Calculated properties

With LDA, we obtain for a free-standing 2D crystal of BiSbS3 (uniaxially strained in-plane by +1.5%, normal to a shortest lattice vector) a total energy per atom referenced to zero strain of 1.403 meV atom⁻¹ and a uniaxial membrane stress (negative in compression) of 1.137 N/m.
With GGA-PBEsol, we obtain for HfSnSi2O8 (space group Pm, no. 6) (+1% isotropic strain within the (001) plane) a longest center-to-vertex distance in the Si coordination polyhedron of 1.923 angstrom and a (001) out-of-plane strain of -1.069 %.
Calculations on a free-standing 2D crystal of SiPH6F with HSE06@PBE yield a computed E_gap of 6.40 eV.
With PET-OMAD-S (machine-learned potential), we obtain for VOF3 (space group P21/c) (remark: doubtful: it includes the strain energy of another functional's geometry) a ΔE (vs. Pnc2 phase) of -74.65 meV atom⁻¹.
With GLLB-SC, we obtain for CsGeI2Br (space group Pmmm, no. 47) (uniaxial [100] strain of -2%) a directionally averaged hole effective mass (harmonic mean) of 0.401 mₑ.
Calculations on AlGa3O6 (space group R3) (+3% biaxial strain in the (0001) plane, other dimensions held) with GGA-PBE yield a computed E_gap of 2.34 eV. When Al0.5Ga1.5O3 (alloy, monoclinic beta, C2/m) is measured, the band gap is 5.15 eV (film, XPS energy loss onset).
With GGA-PBE, we obtain for bismuth antimonide (BiSb7) (space group R3m, no. 160) a unit-cell parameter a of 8.802 angstrom, a cell parameter along the c axis of 11.70 angstrom, a mass density of 6.735 g/cm^3 and a nearest-neighbor distance averaged over all atoms of 2.959 angstrom.
Calculations on GaBNP (space group P3m1, no. 156) with rev-vdW-DF2 yield an E_f of -0.36 eV/atom.
With GGA-PBEsol, we obtain for GeSiO4 (space group C222_1, no. 20) (shear strain of +3.6% between the [010] and [100] directions) an electron band mass of 0.54 mₑ.
Calculations on Ge6Si5C (space group P3m1, no. 156) (at p = 10 GPa) with GFN1-xTB (tight binding) yield a near-Fermi-level density of states (DOS, window half-width ≈ 0.4 eV) of 0.099 states/eV per atom.
With MACE-MPA-0 (machine-learned potential), we obtain for TlLiTi4O8 (space group F-43m) a K0 of 116 GPa.
With GGA-PBEsol, we obtain for lead tin titanium oxide (Pb3SnTi2O9) (space group P4mm, no. 99) a computed direct gap Eg,dir of 2.077 eV.
With GGA-PBEsol, we obtain for zirconium monosilicide (space group P6_3/mmc, no. 194) ((0001) biaxial strain, ε∥ = +1.6%, ε⊥ = 0) (remark: doubtful: the k-mesh, or the interpolation on it, may be too coarse) a near-Fermi-level density of states (DOS, window half-width ≈ 0.2 eV) of 0.363 states/eV per atom and a mean carrier speed at the Fermi energy of 4.044 10⁵ m/s.
Calculations on SiSn (space group Pm-3m) with GGA-PBE yield a near-Fermi-level density of states (DOS, window half-width ≈ 0.2 eV) of 0.552 states/eV per atom, a mean carrier speed at the Fermi energy of 13.15 10⁵ m/s and a ΔE (vs. P-3m1 phase) of 281.1 meV atom⁻¹.
With optB88-vdW, we obtain for gold a K0 of 144 GPa. In the lab, Au (Fm-3m) shows a bulk modulus of 165 GPa.
Calculations on TaNb2WC2 (space group P3m1) (P3m1 order with 10% unlike pairs) with PET-OMAD-S (machine-learned potential) yield an E_f of -0.45 eV/atom.
With revPBE, we obtain for Li4Cl3Br (space group Cmmm) a computed direct gap Eg,dir of 5.379 eV.
With GGA-PBE, we obtain for Fe2PdZn intermetallic (space group Pmm2, no. 25) an E_f of 0.24 eV/atom.
With GGA-PBEsol, we obtain for Ni4TiAl3 intermetallic (space group Im-3m, no. 229) (constrained to the Ni4Al3Sn lattice) a nearest-neighbor distance averaged over all atoms of 2.542 angstrom and a ⟨dNN⟩ (Ti site, 8-fold coordination) of 2.542 angstrom.
Calculations on gold chromium sulfide (AuCrS2) (space group R3m, no. 160) with PW91 yield a volume per atom of 18.4 Å³/atom. As measured, it has a volume of 18.78 Å³/atom (diffraction).
Calculations on cadmium zirconate (space group R3c, no. 161) with GGA-PBE yield an E_f of -2.46 eV/atom.
Calculations on magnesium tin oxide (MgSnO2) (space group Imma, no. 74) with SCAN (remark: doubtful) yield a directionally averaged hole effective mass (harmonic mean) of 1.039 mₑ.
With GGA-PBEsol, we obtain for Ga2Al2PSb3 (space group Pm, no. 6) ((001) biaxial strain, ε∥ = +2.25%, ε⊥ = 0) a total energy per atom referenced to zero strain of 10.92 meV atom⁻¹ and a mean in-plane normal stress in the tension-positive convention of 2.837 GPa.
With r²SCAN, we obtain for Pb2HfTiO6 (space group Fm-3m) (-2.4% uniaxial strain along [110]) a directionally averaged hole effective mass (harmonic mean) of 0.467 mₑ, a total energy per atom referenced to zero strain of 5.226 meV atom⁻¹ and an applied uniaxial stress (σ > 0 for tension) of -5.389 GPa.